Formula	Space group	Case	expt.	Functional	Remark	Result
Mn2SSe	P3m1	on the lattice of Zn2SSe	-	BLYP	-	density of states N(E) averaged over approximately E_F ± 0.2 eV 0.360 states/eV per atom; average v_F 1.518 10⁵ m/s; electron spin polarization in an energy window around E_F -36.18 %; maximum local spin moment 4.640 μ_B
orthorhombic MgZnO2	Pmn21	+3% uniaxial strain along [010]	-	PET-OMat-S (machine-learned potential)	-	strain-induced change in total energy 2.507 meV atom⁻¹; applied uniaxial stress (σ > 0 for tension) 2.328 GPa
LaFe4Sb12	Im-3	+2.25% biaxial strain in the (111) plane, other dimensions held	-	PBE	-	net magnetic moment μ 0.06 μB/atom
rhombohedral GeSi6	R3m	+3% shear strain between [11-20] and [1-100]	-	SevenNet-0 (machine-learned potential)	-	strain-induced change in total energy 2.660 meV atom⁻¹; shear stress τ 1.354 GPa
orthorhombic Pb2TiVS6	Pmm2	+1.6% biaxial strain in the (001) plane	-	PBEsol	doubtful: it includes the strain energy of another functional's geometry	strain-induced change in total energy 1.505 meV atom⁻¹
tetragonal La2FeAlO6	P4/mmm	-	-	MACE-MPA-0 (machine-learned potential)	-	wavenumber of the lowest-lying optical phonon at the Brillouin zone centre (negative if imaginary) 47.76 1/cm
orthorhombic MnPtPdNi	Pmmm	+5.4% shear strain between [001] and [100]	-	PBEsol	-	density of states N(E) averaged over approximately E_F ± 0.2 eV 0.966 states/eV per atom; average v_F 3.132 10⁵ m/s; electron spin polarization in an energy window around E_F 8.00 %; maximum local spin moment 3.484 μ_B; strain-induced change in total energy 14.61 meV atom⁻¹; shear stress τ 6.570 GPa
trigonal Ta2Nb4C3	P-3m1	-0.75% uniaxial strain along [1-100]	-	LAK	doubtful	density of states N(E) averaged over approximately E_F ± 0.2 eV 0.240 states/eV per atom
ScAlSb2	P3m1	-	-	LDA	without LO-TO splitting	ω_max(Γ) 295 1/cm
sulvanite-type Cu3NbS4	-	-	-	r2SCAN	-	effective mass of electrons 1.19 m_e
GeBiSbTe4	R3m	-1.2% uniaxial strain along [1-100]	-	rev-vdW-DF2	-	c 41.54 Å; ρ 6.837 g cm⁻³; average nearest-neighbor distance 3.012 Å; shortest bond length from Bi to its first coordination sphere 3.081 Å; longest Bi–neighbour distance in the first coordination sphere 3.219 Å; mean transverse normal strain 0.398 %
B2 MgAg	Pm-3m	-	C44 47.55 GPa (single crystal, 300 K, ultrasonic pulse-echo)	PBEsol	-	elastic constant C44 56.43 GPa; Poisson's ratio (Voigt–Reuss–Hill average) 0.318; polycrystalline longitudinal sound velocity 4.289 km/s; v_t (polycrystal) 2.216 km/s; Debye temperature derived from elastic moduli 283.7 K
ZrHfN	Pmn21	-	-	MACE-MPA-0 (machine-learned potential)	-	bulk elastic modulus 176 GPa
hexagonal Y2LuScO6	P-6m2	-	-	SevenNet-l3i5 (machine-learned potential)	-	Hill shear modulus 64.30 GPa; Hill Young's modulus E_H 168.2 GPa; elastic constant C11 242.6 GPa; elastic constant C12 128.7 GPa; elastic constant C13 96.37 GPa; elastic constant C33 199.9 GPa
WC-type MoP	-	-	-	r2SCAN	-	density of states N(E) averaged over approximately E_F ± 0.2 eV 0.379 states/eV per atom; average v_F 6.353 10⁵ m/s
rock-salt InN	-	-	InN (P63mc): volume 15.39 Å³/atom (diffraction)	rev-vdW-DF2	-	volume 13.1 A^3/atom
orthorhombic Nb2O5	Pbam	-0.5% uniaxial strain along [010]	unstrained Nb2O5 (orthorhombic, Pbam): band gap 3.5 eV	revTPSS	-	calculated lowest direct band-gap energy E_dir 2.748 eV
monoclinic B6AsSb5	Cm	-	-	MACE-MPA-0 (machine-learned potential)	-	bulk elastic modulus 118 GPa
orthorhombic TiO2	Pca21	at 7.5 GPa	TiO2 (anatase, I41/amd) at ambient pressure: smallest direct gap 3.5 eV	PW91	-	calculated lowest direct band-gap energy E_dir 2.331 eV
tetragonal SrZnOsO4	I4mm	-	-	PBE	-	calculated bandgap 0.00 eV
In2TeSe	P4/mmm	-	-	rev-vdW-DF2	-	volume 26.4 A^3/atom
monoclinic HfTiI8	P2	-0.5% uniaxial strain along [010]	-	PET-OMat-S+D3(BJ) (machine-learned potential)	-	volume 38.1 A^3/atom
monoclinic Ga4Sb3Bi	Cm	Cm order with 46% unlike pairs	-	PBEsol	-	energy per atom referenced to the Pm atomic arrangement 0.023 meV atom⁻¹
eskolaite (Cr2O3)	-	-0.75% uniaxial strain along [0001]	-	PBEsol	-	mean transverse normal strain 0.320 %
layered LiNiO2	R-3m	-0.75% biaxial strain in the (0001) plane	unstrained LiNiO2 (layered, R-3m): density 4.8 g/cm³ (theoretical (crystallographic) density); unstrained LiNiO2 (α-NaFeO2 type, R-3m): a = 2.886, c = 14.214 Å	PBE	-	lattice parameter along the a axis 2.874 Å; c 14.27 Å; ρ 4.763 g cm⁻³; average nearest-neighbor distance 2.006 Å; shortest bond length from O to its first coordination sphere 1.968 Å; longest O–neighbour distance in the first coordination sphere 2.121 Å
monoclinic Na2CO3	-	-	-	PBEsol	-	effective mass of electrons 0.62 m_e
LaGdO2Te	P3m1	-	-	HSE06	-	calculated bandgap 1.76 eV
hcp Y	P63/mmc	+2.4% biaxial strain in the (0001) plane, other dimensions held	unstrained Y (α, P63/mmc): band gap 0 eV (a metal, no gap)	PBEsol	-	calculated bandgap 0.00 eV
monoclinic GeC	Cm	-	-	GFN1-xTB (tight binding)	-	density of states N(E) averaged over approximately E_F ± 0.2 eV 0.049 states/eV per atom
Nb3Si	Pm-3m	-	-	PET-MAD-S 1.6 (machine-learned potential)	-	formation energy from the elements -0.29 eV/atom
tetragonal ZnSnO2	I4mm	-	-	MACE-MPA-0 (machine-learned potential)	-	formation energy from the elements -1.42 eV/atom
tetragonal TaNbC2	P4/mmm	+1.5% uniaxial strain along [110], other dimensions held	-	r2SCAN	without LO-TO splitting	ω_max(Γ) 598 1/cm